How well do first-principles methods describe Pt2Te3 (R-3m)?

Lattice constant c: calculated: PBE+D3(BJ) 49.94 Å; r2SCAN 53.06 Å; PBEsol 50.45 Å; r²SCAN+D3(BJ) 51.23 Å | expt.: 50.89 Å (rhombohedral, hexagonal axes)
Lattice constant a: calculated: r2SCAN 4.024 Å; r²SCAN+D3(BJ) 4.011 Å; PBE+D3(BJ) 4.018 Å; PBEsol 4.011 Å | expt.: 4.003 Å (rhombohedral, hexagonal axes)
Volume: calculated: r²SCAN+D3(BJ) 23.79 Å³/atom; PET-OMat-S (machine-learned potential) 25.24 Å³/atom; rev-vdW-DF2 24.2 Å³/atom; PBE 24.98 Å³/atom; r²SCAN+D4 24.12 Å³/atom; r²SCAN+rVV10 24 Å³/atom; optB86b-vdW 24.13 Å³/atom; LDA 22.92 Å³/atom; PBEsol 23.43 Å³/atom; PBE+D3(BJ) 23.28 Å³/atom; r2SCAN 24.84 Å³/atom | expt.: 23.54 Å³/atom (diffraction)